First-principles data

crystal & symmetry & system & functional & result & experimental value \\
\hline
RuTa & Cmmm & - & r2SCAN & lattice constant a 6.117 Å; lattice parameter b 6.781 Å; lattice constant c 3.033 Å; ρ 14.89 g/cm^3; average distance from each atom to its closest neighbor 2.703 Å & RuTa (L1_0, P4/mmm): density 14.83 g/cm³ \\
ZnBeSe$_2$ & Pna2$_1$ & under 6 GPa & r2SCAN & lattice constant a 6.418 Å; lattice parameter b 7.469 Å; lattice constant c 6.143 Å; ρ 5.240 g/cm^3; average distance from each atom to its closest neighbor 2.235 Å; minimum distance from Be to its nearest neighbors 2.179 Å & - \\
Sn$_2$Pb$_3$MgS$_6$ & C2/m & under 4 GPa & HSE06 & lattice constant a 17.68 Å; lattice parameter b 4.012 Å; lattice constant c 8.103 Å; ρ 6.463 g/cm^3; average distance from each atom to its closest neighbor 2.710 Å; average nearest-neighbor distance at the 6-coordinate S site 2.854 Å & - \\
BP & Fmm2 & - & r²SCAN+rVV10 & lattice constant a 3.205 Å; lattice parameter b 7.559 Å; lattice constant c 5.540 Å; ρ 2.068 g/cm^3; average distance from each atom to its closest neighbor 1.848 Å; P–neighbour distance averaged over the 3 closest atoms 1.849 Å & BP (F-43m): density 2.971 g/cm³ \\
Sn$_2$Na$_5$ & R$\bar{3}$m & - & r2SCAN & lattice constant a 5.413 Å; lattice constant c 22.24 Å; ρ 3.111 g/cm^3; average distance from each atom to its closest neighbor 3.121 Å & - \\
HgCd$_2$O$_3$ & R$\bar{3}$m & - & r2SCAN & lattice constant a 3.420 Å; lattice constant c 26.83 Å; ρ 8.680 g/cm^3; average distance from each atom to its closest neighbor 2.149 Å & - \\
Mg3CdO4 & Cmmm & at 10 GPa & r2SCAN & lattice constant a 6.078 Å; lattice parameter b 8.558 Å; lattice constant c 3.011 Å; ρ 5.286 g/cm^3; average distance from each atom to its closest neighbor 2.090 Å; minimum distance from Cd to its nearest neighbors 2.233 Å & - \\
W3MoS2Se6 & P3m1 & +1.5% biaxial strain in the (0001) plane & r²SCAN+D3(BJ) & lattice constant a 3.312 Å; lattice constant c 25.66 Å; ρ 8.077 g/cm^3; average distance from each atom to its closest neighbor 2.507 Å; minimum distance from Se to its nearest neighbors 2.527 Å; d$_{max}$ from Se to its first coordination shell 2.531 Å & - \\
Zn$_4$MgS$_4$Se & R3m & +2% (0001) biaxial strain & r2SCAN & lattice constant a 3.963 Å; lattice constant c 47.14 Å; ρ 3.831 g/cm^3; average distance from each atom to its closest neighbor 2.371 Å; minimum distance from Zn to its nearest neighbors 2.340 Å; d$_{max}$ from Zn to its first coordination shell 2.455 Å & - \\
Ni$_3$Nb$_2$Mg & P4/mmm & +0.8% (001) biaxial strain & r2SCAN & lattice constant a 2.788 Å; lattice constant c 10.81 Å; ρ 7.635 g/cm^3; average distance from each atom to its closest neighbor 2.660 Å; minimum distance from Ni to its nearest neighbors 2.641 Å; d$_{max}$ from Ni to its first coordination shell 2.788 Å & - \\
Mg4GeSe5 & I4/m & +0.5% biaxial strain in the (001) plane & r2SCAN & lattice constant a 8.766 Å; lattice constant c 5.495 Å; ρ 4.442 g/cm^3; average distance from each atom to its closest neighbor 2.741 Å; minimum distance from Se to its nearest neighbors 2.739 Å; d$_{max}$ from Se to its first coordination shell 2.819 Å & - \\
MgTi5 & P-6m2 & at 10 GPa & r2SCAN & lattice constant a 2.869 Å; lattice constant c 13.89 Å; ρ 4.421 g/cm^3; average distance from each atom to its closest neighbor 2.777 Å & - \\
Cd$_2$MgO$_3$ & P$\bar{3}$m1 & - & r2SCAN & lattice constant a 3.202 Å; lattice constant c 8.027 Å; ρ 6.923 g/cm^3; average distance from each atom to its closest neighbor 2.249 Å; minimum distance from Mg to its nearest neighbors 2.166 Å; d$_{max}$ from Mg to its first coordination shell 2.166 Å & - \\
β-Ga2O3 & C2/m & -4.5% biaxial strain in the (001) plane & r2SCAN & lattice constant a 11.73 Å; lattice parameter b 2.911 Å; lattice constant c 6.031 Å; ρ 6.224 g/cm^3; average distance from each atom to its closest neighbor 1.851 Å; minimum distance from Ga to its nearest neighbors 1.823 Å & Ga2O3 (C2/m): a = 4.982, c = 13.433 Å (298 K, on the paper's own axes); unstrained Ga2O3 (β, C2/m): density 5.88 g/cm³ (X-ray density) \\
TaVCSe$_2$ & P3m1 & +0.75% (11$\bar{2}$0) biaxial strain & r²SCAN+D3(BJ) & lattice constant a 3.241 Å; lattice constant c 8.937 Å; ρ 8.246 g/cm^3; average distance from each atom to its closest neighbor 2.311 Å; minimum distance from Se to its nearest neighbors 2.502 Å; d$_{max}$ from Se to its first coordination shell 2.600 Å & - \\
Sb$_2$S$_2$Te & Cm & - & rVV10 & lattice constant a 7.113 Å; lattice parameter b 4.108 Å; lattice constant c 9.806 Å; ρ 5.199 g/cm^3; average distance from each atom to its closest neighbor 2.877 Å; Sb–neighbour distance averaged over the 6 closest atoms 2.917 Å & - \\
AlCa$_3$O & Pm$\bar{3}$m & - & r2SCAN & lattice constant a 4.821 Å; ρ 2.419 g/cm^3; average distance from each atom to its closest neighbor 2.610 Å; Al–neighbour distance averaged over the 12 closest atoms 3.409 Å & - \\
LaRhAs & I41md & -1.5% biaxial strain in the (001) plane & r2SCAN & lattice constant a 4.144 Å; lattice constant c 15.21 Å; ρ 8.056 g/cm^3; average distance from each atom to its closest neighbor 2.698 Å; minimum distance from Rh to its nearest neighbors 2.460 Å; d$_{max}$ from Rh to its first coordination shell 2.475 Å & unstrained LaRhAs (I41md): a = 4.187, c = 14.95 Å (diffraction) \\
Ni6InSn & P-6m2 & - & r2SCAN & lattice constant a 5.263 Å; lattice constant c 4.189 Å; ρ 9.677 g/cm^3; average distance from each atom to its closest neighbor 2.528 Å & - \\
AlPdCaSi$_2$ & I$\bar{4}$m2 & - & r2SCAN & lattice constant a 4.082 Å; lattice constant c 10.53 Å; ρ 4.347 g/cm^3; average distance from each atom to its closest neighbor 2.566 Å; minimum distance from Ca to its nearest neighbors 3.116 Å; d$_{max}$ from Ca to its first coordination shell 3.331 Å & - \\
AlInSc$_2$N$_4$ & C2/m & - & r2SCAN & lattice constant a 10.31 Å; lattice parameter b 3.160 Å; lattice constant c 5.495 Å; ρ 5.431 g/cm^3; average distance from each atom to its closest neighbor 2.164 Å; interaxial angle β in the conventional cell 100.6 deg & - \\
Si & Ia$\bar{3}$ & uniaxial strain ε = +1.2% along [111] & r2SCAN & lattice constant a 6.660 Å; ρ 2.526 g/cm^3; average distance from each atom to its closest neighbor 2.319 Å; minimum distance from Si to its nearest neighbors 2.318 Å; d$_{max}$ from Si to its first coordination shell 2.405 Å; mean lateral strain ε$_{lat}$ -0.215 % & Si (Si-III (gamma), cubic, Ia-3): density 2.559 g/cm³ (metastable, after pressure release); unstrained Si (bc8, Ia-3): a = 6.636 Å \\
tetragonal Pt$_2$Si & - & uniaxial strain ε = -2% along [001] & r2SCAN & lattice constant a 3.968 Å; lattice constant c 5.841 Å; ρ 15.10 g/cm^3; average distance from each atom to its closest neighbor 2.464 Å; minimum distance from Pt to its nearest neighbors 2.464 Å; d$_{max}$ from Pt to its first coordination shell 2.920 Å & unstrained Pt2Si (ZrH2 type, I4/mmm): a = 3.93, c = 5.92 Å; unstrained Pt2Si (α, ZrH2 type, I4/mmm): density 15.196 g/cm³ (at 34 at.% Si, X-ray density) \\
AgYSSe & Cmm2 & uniaxial strain ε = +2.25% along [010] & r2SCAN & lattice constant a 9.164 Å; lattice parameter b 9.900 Å; lattice constant c 4.128 Å; ρ 5.458 g/cm^3; average distance from each atom to its closest neighbor 2.694 Å; minimum distance from Ag to its nearest neighbors 2.670 Å & - \\
InAlY$_2$O$_6$ & Cm & -3% (100) biaxial strain & HSE06 & lattice constant a 6.266 Å; lattice parameter b 10.23 Å; lattice constant c 11.53 Å; ρ 5.604 g/cm^3; average distance from each atom to its closest neighbor 1.969 Å; minimum distance from O to its nearest neighbors 1.809 Å & - \\
Fe$_2$LaSi$_2$ & I4/mmm & - & PBEsol & lattice constant a 4.009 Å; lattice constant c 9.786 Å; ρ 6.477 g/cm^3; average distance from each atom to its closest neighbor 2.440 Å & a = 4.042, c = 10.14 Å (X-ray diffraction) \\
WGe & P2$_1$3 & uniaxial strain ε = -3% along [111] & PBEsol & lattice constant a 4.931 Å; ρ 14.22 g/cm^3; average distance from each atom to its closest neighbor 2.482 Å; minimum distance from Ge to its nearest neighbors 2.444 Å; d$_{max}$ from Ge to its first coordination shell 3.104 Å; mean lateral strain ε$_{lat}$ 0.866 % & - \\
Rh5Co & P4/mmm & at 1.5 GPa & PBEsol & lattice constant a 2.655 Å; lattice constant c 11.04 Å; ρ 12.24 g/cm^3; average distance from each atom to its closest neighbor 2.601 Å; minimum distance from Co to its nearest neighbors 2.548 Å; d$_{max}$ from Co to its first coordination shell 2.655 Å & - \\
SrAl4O7 & C2/c & -2% uniaxial strain along [010] & r2SCAN & lattice constant a 13.15 Å; lattice parameter b 8.849 Å; lattice constant c 5.567 Å; ρ 3.283 g/cm^3; average distance from each atom to its closest neighbor 1.804 Å; minimum distance from Al to its nearest neighbors 1.715 Å & SrAl4O7 (C2/c): a = 13.039, b = 9.011, c = 5.536 Å (crystal structure refinement, on the paper's own axes); SrAl4O7 (β, orthorhombic, Cmme): density 4.84 g/cm³ (single crystal, X-ray density, phase prepared at high pressure) \\
AlBP$_2$ & P$\bar{4}$m2 & +1% (001) biaxial strain & r2SCAN & lattice constant a 3.522 Å; lattice constant c 5.180 Å; ρ 2.578 g/cm^3; average distance from each atom to its closest neighbor 2.131 Å; minimum distance from B to its nearest neighbors 2.069 Å; d$_{max}$ from B to its first coordination shell 2.069 Å & - \\
α-Ti & P6$_3$/mmc & uniaxial strain ε = -1% along [0001] & PBEsol & lattice constant a 2.911 Å; lattice constant c 4.540 Å; ρ 4.770 g/cm^3; average distance from each atom to its closest neighbor 2.825 Å; minimum distance from Ti to its nearest neighbors 2.825 Å; d$_{max}$ from Ti to its first coordination shell 2.911 Å & unstrained Ti (hcp, P63/mmc): a = 2.95, c = 4.67 Å; unstrained Ti (α, hexagonal, P63/mmc): density 4.5 g/cm³ \\
CaSrGe$_2$Se$_4$ & P2/m & -2.4% (001) biaxial strain & r2SCAN & lattice constant a 7.050 Å; lattice parameter b 4.068 Å; lattice constant c 7.353 Å; ρ 4.893 g/cm^3; average distance from each atom to its closest neighbor 2.875 Å; minimum distance from Ca to its nearest neighbors 2.966 Å & - \\